Crystal; Symmetry; Case; Method; Remark; Result; expt.
Cd3Br4Cl2; P-1; sheet, N = 2 layers; LDA; -; ionization energy 7.55 eV; -
Ga2Al2N3P; P3m1; sulfur-on-phosphorus substitution (SP), 1 of 4 replaced; rSCAN; -; density of states within about 0.4 eV of the Fermi level 0.099 states/eV per atom; -
ZrTiSi2; Pmc21; (010) surface, 10.3 Å film; LDA; doubtful: it includes the strain energy of another functional's geometry; surface energy 2.75 J/m²; -
Ga3AsSb2; P3m1; (11-20)-oriented surface, 4.2 Å thick layer; CHGNet 0.3.0 (machine-learned potential); -; surface energy 0.26 J/m²; -
Al4As3Sb; Cm; -; WC; -; theoretical band gap 0.89 eV; -
InGaZnO4 (indium gallium zinc oxide); R3m; (11-20)-oriented surface, 6.6 Å thick layer; PET-OMAD-S (machine-learned potential); -; surface energy 1.09 J/m²; -
PtNiSi2; Pmc21; -; LDA; -; density of states within about 0.2 eV of the Fermi level 0.239 states/eV per atom; -
RhAl2; P4/mmm; neutral nitrogen interstitial (N_i), simulation box of 24 atoms; PBE; -; density of states within about 0.4 eV of the Fermi level 0.312 states/eV per atom; -
PtNi3Si8; P4/mmm; Cu substituting for Ni (site 1 of 2), 1 in 6; PBE; -; density of states within about 0.4 eV of the Fermi level 0.326 states/eV per atom; -
TiCo2Al; P4/mmm; neutral antisite aluminum on the titanium sublattice (AlTi), 32-atom cell, chemical potentials of the pure elements; SevenNet-l3i5 (machine-learned potential); -; formation energy -0.62 eV; -
Pb4Se3S; -; sheet; PBEsol; -; "mean distance to the nearest neighbour 2.765 Å; height between the outermost atoms 2.857 Å; lattice constant a 6.071 Å; mean distance from Se to its 5 nearest neighbours 2.988 Å; mean distance from S to its 5 nearest neighbours 2.962 Å"; -
LaCuOSe; P4/nmm; (100) surface, 4.0 Å film; LAK; -; ionization energy 4.04 eV; -
GeGaSbTe4; R3m; sheet, 1 layer; rVV10; -; cleavage energy 0.51 J/m²; -
V2CB; P4/mmm; (110)-oriented surface, 6.3 Å thick layer; PBE; -; "mean distance to the nearest neighbour 2.056 Å; distance between the film's outermost nuclei 4.475 Å; shortest distance between two atoms 1.961 Å"; -
Pb6SSe5; C2/m; -; GFN1-xTB (tight binding); -; bulk modulus 100 GPa; -
alpha-HGaO2; Pnma; (010)-oriented surface, 7.4 Å thick layer; PBEsol; -; "distance between the film's outermost nuclei 6.401 Å; shortest distance between two atoms 1.018 Å"; -
4H-zinc monoselenide; -; (10-10)-oriented surface, 10.3 Å thick layer; PBEsol; -; theoretical smallest direct gap 1.415 eV; bulk ZnSe (zincblende, F-43m): band gap 2.7 eV (298 K)
SiGe3H; -; sheet, outermost H replaced by F; vdW-DF; -; electron affinity 6.77 eV; -
diamond-cubic germanium; -; -; PBE; -; volume 23.9 Å³ per atom; volume 22.63 Å³/atom (diffraction)
WMo6; C2/m; (100)-oriented surface, 9.0 Å thick layer; revPBE; -; density of states within about 0.2 eV of the Fermi level 0.824 states/eV per atom; -
SnGe2STe2; Cm; -; r2SCAN; -; formation energy -0.15 eV per atom; -
HfTi7Si8; Pm; -; r2SCAN; -; density of states within about 0.4 eV of the Fermi level 0.364 states/eV per atom; -
BaIn4Si3; P4/mmm; germanium-on-silicon substitution (GeSi) (8-fold site), x_Ge = 16.7%; PBE; -; "lattice constant a 4.738 Å; lattice constant c 9.510 Å; mean distance from the doped site to its 8 nearest neighbours 3.004 Å; change in volume per atom 1.121 %"; -
Y2Si3N4O3; P-421m; (100)-oriented surface, 11.5 Å thick layer; PBEsol; -; electron affinity 2.96 eV; -
SnSi3; C2/m; (100) surface, 9.9 Å film, hydrogen-capped; PBEsol; -; electron affinity 3.78 eV; -
NaAgO; F-43m; (110)-oriented surface, 5.9 Å thick layer; RPBE; -; theoretical band gap 0.40 eV; -
CdHgSSe; R3m; (11-20)-oriented surface, 4.3 Å thick layer; HSE06; -; electron affinity 3.87 eV; -
GeC3; P-4m2; -; PET-OMat-S (machine-learned potential); -; bulk modulus 248 GPa; -
In2GaN3; P63mc; -; PBEsol; -; "lattice constant a 3.417 Å; lattice constant c 16.74 Å"; -
MoSi2-type Hf2Cu; I4/mmm; -; PBEsol; -; volume 18.1 Å³ per atom; volume 18.64 Å³/atom (diffraction)
GeC3Si6; Cm; neutral silicon vacancy defect (VSi) (site 6 of 6), 30-atom cell, chemical potentials of the pure elements; PBEsol; -; formation energy 1.30 eV; -
Cd8S4Se3Te; Pm; -; r2SCAN; -; "theoretical widest gap near the Fermi level 0.598 eV; theoretical gap between filled and empty levels 0.598 eV"; -